Calculated properties

We ran r²SCAN on BaZnTeO$_5$ (space group C2/c) (remark: has imaginary modes) and found that its ε$_∞$ is 3.77, its optical index n is 1.94, its birefringence magnitude is 0.079, its below-gap reflectance is 0.103, its electronic polarizability volume is 13.2 Å³ per formula unit and its maximum polar LO phonon wavenumber is 771 cm^-1.
We ran HSE on GeSiAsP (space group P3m1) and found that its ε$_∞$ is 9.47, its optical index n is 3.08, its birefringence magnitude is 0.561, its below-gap reflectance is 0.259 and its electronic polarizability volume is 15.8 Å³ per formula unit.
When h-BN (space group P6$_3$/mmc) is calculated with HSE, the ε$_∞$ is 3.80, the optical index n is 1.95, the birefringence magnitude is 0.505, the below-gap reflectance is 0.104 and the electronic polarizability volume is 2.05 Å³ per formula unit. Experimentally, BN (P63/mmc) has an electronic permittivity of 2.86 (hexagonal (hBN), along c, optical measurements), a refractive index of 1.8 (hexagonal (graphite-like), 300 K, infrared) and a size of the birefringence of 0.9 (hexagonal layered (hBN), single crystal, at 250 nm, optically negative, imaging spectroscopic ellipsometry).
We ran HSE on YCu3S3 (space group R-3) and found that its ε$_∞$ is 7.46, its optical index n is 2.73, its birefringence magnitude is 0.148, its below-gap reflectance is 0.215 and its electronic polarizability volume is 19.9 Å³ per formula unit.
When Ge3TeSe2 (space group P3m1) is calculated with HSE, the ε$_∞$ is 25.5, the optical index n is 5.05, the birefringence magnitude is 0.425, the below-gap reflectance is 0.448 and the electronic polarizability volume is 30.9 Å³ per formula unit.
We ran HSE on SrAgInF$_6$ (space group P4$_2$nm) and found that its ε$_∞$ is 2.15, its optical index n is 1.47, its birefringence magnitude is 0.028, its below-gap reflectance is 0.036 and its electronic polarizability volume is 10.1 Å³ per formula unit.
When Ba$_5$Ga$_4$Te$_4$S$_7$ (space group Imm2) is calculated with r2SCAN and r2SCAN+rVV10, the ε$_∞$ is 5.94, the lattice contribution to the static dielectric constant is 6.15, the optical index n is 2.44, the birefringence magnitude is 0.272, the below-gap reflectance is 0.175 and the electronic polarizability volume is 87.5 Å³ per formula unit.
We ran HSE on Mg$_2$InSbN$_4$ (space group Pmn2$_1$) and found that its ε$_∞$ is 5.12, its optical index n is 2.26, its birefringence magnitude is 0.118, its below-gap reflectance is 0.150 and its electronic polarizability volume is 15.4 Å³ per formula unit.
We ran r²SCAN on SrCaAl$_2$Si$_2$N$_6$ (space group P1) and found that its ε$_∞$ is 4.48, its lattice contribution to the static dielectric constant is 7.57, its optical index n is 2.12, its birefringence magnitude is 0.062, its below-gap reflectance is 0.128 and its electronic polarizability volume is 18.5 Å³ per formula unit.
When Mg$_2$MnF$_6$ (space group P$\bar{3}$1m) is calculated with r2SCAN+U and HSE06, the ε$_∞$ is 2.05, the lattice contribution to the static dielectric constant is 4.05, the optical index n is 1.43, the birefringence magnitude is 0.008, the below-gap reflectance is 0.031 and the electronic polarizability volume is 6.38 Å³ per formula unit.
We ran r2SCAN and r2SCAN+rVV10 on Sr$_3$AlAs$_3$ (space group Cmce) and found that its ε$_∞$ is 7.72, its lattice contribution to the static dielectric constant is 7.83, its optical index n is 2.78, its birefringence magnitude is 0.112, its below-gap reflectance is 0.222 and its electronic polarizability volume is 32.9 Å³ per formula unit.
We ran r²SCAN on α-Dy$_2$S$_3$ and found that its ε$_∞$ is 7.32, its lattice contribution to the static dielectric constant is 10.0, its optical index n is 2.71, its birefringence magnitude is 0.082, its below-gap reflectance is 0.212 and its electronic polarizability volume is 17.4 Å³ per formula unit. In experiments on Dy2S3 (γ, Th3P4-defect structure, I-43d), the electronic permittivity is 7.8.
When Ba$_4$Ru$_3$O$_{10}$ (space group Cmce) is calculated with PBEsol+U, the ε$_∞$ is 14.8, the lattice contribution to the static dielectric constant is 30.1, the optical index n is 3.84, the birefringence magnitude is 2.687, the below-gap reflectance is 0.345 and the electronic polarizability volume is 48.0 Å³ per formula unit.
When LiCdCoF$_6$ (space group C2/c) is calculated with r2SCAN+U and HSE06 (remark: has imaginary modes), the ε$_∞$ is 2.48, the optical index n is 1.57, the birefringence magnitude is 0.017, the below-gap reflectance is 0.050, the electronic polarizability volume is 8.41 Å³ per formula unit and the maximum polar LO phonon wavenumber is 607 cm^-1.
When PbPo (space group Fm-3m) is calculated with HSE, the ε$_∞$ is 32.7, the optical index n is 5.72, the birefringence magnitude is 0.000, the below-gap reflectance is 0.493 and the electronic polarizability volume is 15.8 Å³ per formula unit.
When Cr$_2$SeS$_3$ (space group P3m1) is calculated with HSE, the ε$_∞$ is 21.2, the optical index n is 4.60, the birefringence magnitude is 2.820, the below-gap reflectance is 0.414 and the electronic polarizability volume is 22.2 Å³ per formula unit.